Simulation summary

When Lu8O8H7F (R3m) (at 10 GPa) is calculated with PET-MAD-S 1.6+D3(BJ) (machine-learned potential), the mean atomic volume is 11 A^3/atom.

We ran revTPSS on CsCaSbCl6 (P312) (+1% equibiaxial strain in (0001)) and found that its mean atomic volume is 38 A^3/atom.

We ran PET-MAD-S 1.6 (machine-learned potential) on AgYS2 (R3m) and found that its mean atomic volume is 24 A^3/atom.

We ran PBEsol on YAu4Ag2 (I4/mmm) (+1% equibiaxial strain in (001)) and found that its mean atomic volume is 19 A^3/atom.

When ZrPt2S4Te2 (C2/m) is calculated with r2SCAN+D3(BJ), the mean atomic volume is 23 A^3/atom.

When NbMoSi2C4 (P3m1) (P3m1 site ordering, fraction of unlike pairs = 20%) is calculated with r²SCAN, the mean atomic volume is 12 A^3/atom.

When FeN (I4/mmm) is calculated with r²SCAN, the mean atomic volume is 9 A^3/atom. In the lab, FeN (F-43m) shows a volume of 9.99 Å³/atom (diffraction).

When InB6N4As3 (Imm2) (-2.4% equibiaxial strain in (010)) is calculated with PET-OMAD-S (machine-learned potential), the mean atomic volume is 10 A^3/atom.

We ran PBEsol on ScZrBi (P4/nmm) and found that its mean atomic volume is 24 A^3/atom.

When H2TeNF5 (P2_1) is calculated with r2SCAN+D3(BJ), the mean atomic volume is 12 A^3/atom. Experiment gives H2TeNF5 (P21) a volume of 12.69 Å³/atom (160 K, diffraction).

We ran MACE-MPA-0 (machine-learned potential) on Pb2ZrTiO6 (Pmm2) (-0.75% biaxial strain in the (001) plane) (remark: doubtful: it relaxed to a cell whose proportions differ from the given one's by over 8%) and found that its mean atomic volume is 15 A^3/atom.

We ran PBEsol on Pd3Sn (Fm-3m) and found that its mean atomic volume is 16 A^3/atom. Measurements on Pd3Sn (Pm-3m) find a volume of 15.71 Å³/atom (diffraction).